Calculated properties

GFN1-xTB (tight binding) predicts that SnSi4Ge5 (R3m) (-1% biaxial strain in the (10-10) plane) has a cell volume per atom of 23.7 Å^3/atom. Measurements on Al2O3 (C2/m) at ambient pressure find a volume of 9.37 Å³/atom (diffraction). PET-OMAD-S (machine-learned potential) predicts that alumina (#12) (under 7.5 GPa) has a cell volume per atom of 9.1 Å^3/atom.